Calculated properties

r2SCAN predicts that trihafnium tetranitride (Hf₃N₄) (C2/m) ((001) plane strained biaxially by -0.75%) has a maximum first-shell bond length around nitrogen of 2.334 Å and a lattice strain Δd/d0 of the (001) planes of 0.442 %. BEEF-vdW predicts that CuAg₂C₃N₃S₃ (Cm) ((001) plane strained biaxially by +2.4%) has a calculated energy band gap of 1.9 eV. optB88-vdW gives Ga3AlP2As2 (P3m1) (+2.4% uniaxial strain along [1-100]) a cell volume per atom of 22 Å3/atom. HSE06 predicts that TaMoRu₃Ag₃ (P6̄m2) (same cell size and shape as TaMoRu₃Pt₃) has a density of states N(E) averaged over approximately EF ± 0.2 eV of 0.587 states/eV per atom. r2SCAN gives Ti₄Bi₂Sb₅As (Amm2) ((010) plane strained biaxially by +2.4%) a lowest optical phonon frequency at Γ (imaginary shown as negative) of 59.45 cm^-1. SevenNet-l3i5 (machine-learned potential) gives AlBPSb (P3m1) ((0001) plane strained biaxially by -1%) an energy relative to the unstrained structure of 1.890 meV per atom and an average of the two in-plane principal stresses (tension taken as positive) of -1.589 GPa. PBEsol predicts that indium mononitride (InN) (F4̄3m) ((110) plane strained biaxially by -4.5%) (remark: without LO-TO splitting) has a top zone-centre optical mode of 495 cm^-1. Experimentally, InN (F-43m) has a highest zone-centre phonon of 457 cm⁻¹ (film, Raman scattering). PET-MAD-S 1.6 (machine-learned potential) predicts that Ti2RuSi2 (C2/m) has an ω_max(Γ) of the simulation cell of 477.6 cm^-1. OFR2 gives strontium tetrasulfide (SrS₄) (C2/c) a density of states N(E) averaged over approximately EF ± 0.2 eV of 0.506 states/eV per atom. LDA predicts that tellurium (Te) (R3̄) (remark: doubtful: it relaxed to a cell whose proportions differ from the given one's by over 8%) has a cell volume per atom of 32 Å3/atom. Experiment gives Te (P3121) a volume of 33.99 Å³/atom (diffraction). MACE-MPA-0 (machine-learned potential) gives CsAuS (Cmcm) (remark: doubtful: it relaxed to a cell whose proportions differ from the given one's by over 8%) a cell volume per atom of 36 Å3/atom. LDA predicts that BaMgNa₂V₂O₈ (P3̄) has a calculated Eg^dir of 3.965 eV.